compound	space group	system	method	result	experiment
Ga2Ge5Y4	P2/m	-	r2SCAN meta-GGA	reflectivity for light of wavelength 450 nm 51 %; reflectivity for light of wavelength 550 nm 55 %; reflectivity for light of wavelength 633 nm 59 %; reflectivity for light of wavelength 650 nm 59 %	-
CaO6Sr5	C2/m	-	HSE06 hybrid DFT	calculated Eg (direct) 4.95 eV; calculated Eg (with SOC) 4.82 eV	-
Fe2O9PtSr3	P-3m1	-	r²SCAN+U	ε″ (interband, 0.5 eV) 18; ε″ (interband, 0.75 eV) 14; ε″ (interband, 1 eV) 6.6; ε″ (interband, 1.25 eV) 6.4; ε″ (interband, 1.5 eV) 4.8; ε″ (interband, 2 eV) 6.4	-
Al8Hf	I4/mmm	-	r2SCAN meta-GGA	unscreened Drude plasma frequency ħω_p 5.79 eV; unscreened plasma energy (minimum over polarisation directions) 5.33 eV; lowest-energy plasmon 16.36 eV; −ε1/ε2 at 633 nm 0.65; absorptance averaged over the solar spectrum in the opaque limit 21 %; fraction of daylight transmitted by a 10-nm-thick film 10 %	-
AlAu2GaLa	I-4m2	-	r2SCAN meta-GGA	Re εr at 633 nm wavelength -5.9; dielectric loss factor ε″ at 633 nm wavelength 20	-
Pd7ZnSb2Te2	I4/mmm	121Sb Mössbauer spectrum	r2SCAN meta-GGA	Sb isomer shift δ (vs. InSb) -0.31 mm/s; electric quadrupole interaction parameter eQV_zz for antimony 8.43 mm/s; Vzz(Sb) -19.2 ×10²¹ V/m²; Sb-site field-gradient asymmetry parameter 0.00	-
IO6PbPd	C2	-	r²SCAN shifted to the HSE06 gap	RI at 589 nm (close to the ab-plane normal) 2.48; refractive index at 589 nm for light polarized at 30° to b 2.70; n (λ = 589 nm, E at 31° to a) 2.94	-
Ti4O5	I4/m	-	r²SCAN+U shifted to the HSE06 gap	refractive index perpendicular to the c axis at 589 nm 3.80; refractive index along the c axis at 589 nm 3.44	-
Zr3CoNiRhAl3	P-6	-	r2SCAN meta-GGA	average Bader volume of Zr 14.2 Å³; average Bader volume of Co 20.4 Å³; average Bader volume of Ni 24.4 Å³; average Bader volume of Rh 25.7 Å³; average Bader volume of Al 11.0 Å³	-
CrF5Mg	Immm	-	r²SCAN+U shifted to the HSE06 gap	index of refraction along a at a wavelength of 589 nm 1.47; index of refraction along b at a wavelength of 589 nm 1.48; refractive index along the c axis at 589 nm 1.46	-
Ge3Pd2Sr2	Cmcm	-	r2SCAN meta-GGA	Re εr at 633 nm wavelength 3.5; dielectric loss factor ε″ at 633 nm wavelength 11	-
Ag2HfPd9	P4/mmm	-	r2SCAN meta-GGA	density of states at the Fermi level with spin-orbit coupling 0.72 per eV per atom	-
Cu3O12Ta2Ti2	C2/m	-	r²SCAN shifted to the HSE06 gap	RI (λ = 589 nm, ⊥ ab plane) 2.36; index of refraction along b at a wavelength of 589 nm 2.38; index of refraction along a at a wavelength of 589 nm 2.38	-
FeIr2Rh	I4/mmm	-	r2SCAN meta-GGA	site-projected magnetic moment of Fe 3.21 μ_B; site-projected magnetic moment of Rh 0.11 μ_B; site-projected magnetic moment of Ir 0.15 μ_B	-
CrPd5Se	P4/mmm	-	r2SCAN meta-GGA	average Bader charge of Cr 1.00 e; average Bader charge of Pd -0.18 e; average Bader charge of Se -0.12 e	-
La2S7Th2	Imm2	-	r2SCAN meta-GGA	average electron effective mass 0.61 m0	-
TlCrBrCl2	P4/mmm	-	r²SCAN+U+rVV10	Tl 6s orbital occupancy per atom 2.0; occupied Tl 6s band centre relative to EF -5.27 eV; Tl 6p orbital occupancy per atom 0.7; Cr 3d orbital occupancy per atom 4.7; occupied Cr 3d band centre relative to EF -2.53 eV; Br 4p orbital occupancy per atom 5.4	-
Ca2Ge3Ni4Si	P-4m2	-	r2SCAN meta-GGA	ε″ (interband, 0.5 eV) 77; ε″ (interband, 0.75 eV) 50; ε″ (interband, 1 eV) 38; ε″ (interband, 1.25 eV) 20; ε″ (interband, 1.5 eV) 18; ε″ (interband, 2 eV) 10	-
Ir3MnZr2	R-3m	-	r2SCAN meta-GGA	compression modulus 220 GPa	-
C24H22I6S6	P-1	-	r²SCAN with spin–orbit coupling	spin splitting of the valence band 0.00 meV; linear spin-splitting coefficient for holes 0.00 eV Å; spin splitting ΔCB 0.00 meV; CB spin-splitting coefficient α 0.00 eV Å	-
CuLi4Ni3O8	C2/m	-	r²SCAN+U shifted to the HSE06 gap	long-wavelength limit of the optical refractive index n∞ 2.42; optical dielectric constant 5.87; RI at 589 nm 2.77; optical anisotropy Δn in the long-wavelength limit 0.583; Δn(589 nm) 0.634; direct-transition absorption onset at α = 1 × 10⁴ cm⁻¹ 2.29 eV	-
DyP2Pt8	C2/m	-	r2SCAN meta-GGA	Vzz(P) -3.26 ×10²¹ V/m²; P-site field-gradient asymmetry parameter 0.60	-
MgNiZn4	Pmma	-	r2SCAN meta-GGA	plasma frequency ωp 5.83 eV; root-mean-square Fermi velocity 7.31 ×10⁵ m/s; λ × ρ0 11.6 ×10⁻¹⁶ Ω m²; ħω_p,min 5.39 eV; ωp,max 6.11 eV; figure of merit ρλ along the optimal transport axis 10.6 ×10⁻¹⁶ Ω m²	-
ZrF4 (zirconium fluoride)	Ccce	-	r²SCAN+rVV10	average Bader charge of Zr 2.91 e; average Bader charge of F -0.73 e	-
Cu4MgZn3	P4/mmm	-	r2SCAN meta-GGA	spectral width of the hyperbolic regime 0.00 eV; average interband ε₂ between 800 and 2500 nm 7.7	-
KTl2CuCl5	I4cm	-	r²SCAN+U+rVV10	magnitude of the Cu spin magnetic moment with spin-orbit coupling 0.53 μ_B	-
AmLi7O6	R3	-	r2SCAN meta-GGA	average Bader volume of Li 3.0 Å³; average Bader volume of Am 14.6 Å³; average Bader volume of O 17.2 Å³	-
GaN	P42/mnm	-	r2SCAN meta-GGA	bulk-to-shear modulus ratio 1.96; longitudinal wave velocity 7.28 km s⁻¹; transverse sound velocity 4.01 km s⁻¹; mean sound velocity vm 4.47 km s⁻¹; Debye temperature θD 583 K; minimum lattice contribution to the thermal conductivity 1.6 W m-1 K-1	GaN (P63mc): longitudinal speed of sound 7.8 km/s (from the single-crystal elastic constants), transverse speed of sound 4.44 km/s (from the single-crystal elastic constants), mean speed of sound 4.939 km/s (single crystal, average of measured single-crystal elastic constants), Debye temperature 600 K (298 K)
GdPtAl	Pnma	-	r2SCAN meta-GGA	density of states at the Fermi level with spin-orbit coupling 0.48 per eV per atom	-
RuSi2Ta2	P4/mbm	-	r2SCAN meta-GGA	modulus of the ruthenium nuclear quadrupole coupling e²Qq/h 10.4 MHz; highest zero-field quadrupole resonance frequency of the Ru nuclei 3.12 MHz; Vzz(Si) 2.36 ×10²¹ V/m²; Si-site field-gradient asymmetry parameter 0.97	-
B2K3O6Y	P-3m1	-	r2SCAN meta-GGA	O 2p orbital occupancy per atom 5.0; centroid of the occupied O 2p PDOS (E_VBM = 0) -2.58 eV	-
C2H3BF4LiN	P21/c	-	r²SCAN with spin–orbit coupling	spin splitting of the valence band 0.00 meV; linear spin-splitting coefficient for holes 0.00 eV Å; spin splitting ΔCB 0.00 meV; CB spin-splitting coefficient α 0.00 eV Å	-